DFT results

Calculations on the (001) surface of ferruccite (NaBF4) in Cmcm (13.8 Å film) with r²SCAN yield an ionization potential of 9.77 eV.

With LDA, we obtain for a 2D sheet of orthorhombic GeSe (2-layer) an ionization potential of 4.83 eV. As measured, GeSe (orthorhombic (GeS-type, Pnma)) has an ionisation energy of 5.47 eV (photoemission).

Calculations on the (100) surface of Ag2Se in Cmcm (t_film = 6.8 Å) with HSE06@PBE yield an ionization potential of 5.74 eV.

With r2SCAN+D3(BJ), we obtain for a sheet of α-TiCl3 in R-3 (2 layers) an ionization potential of 5.62 eV.

With LAK, we obtain for the (11-20) surface of AlScY2O6 in P-6m2 (t_film = 7.0 Å) an ionization potential of 5.41 eV.

With HSE03, we obtain for the (0001) surface of Te-I (t_film = 6.0 Å) an ionization potential of 5.53 eV. In experiments on Te (P3121), the ionisation energy is 4.9 eV (photoemission threshold).

Calculations on a 2D sheet of LiOH in P4/nmm (4-layer) with LDA yield an ionization potential of 4.97 eV.

With LDA, we obtain for a 2D sheet of GeSb2Se2Te2 in R3m (1 monolayer) (remark: doubtful) an ionization potential of 4.62 eV.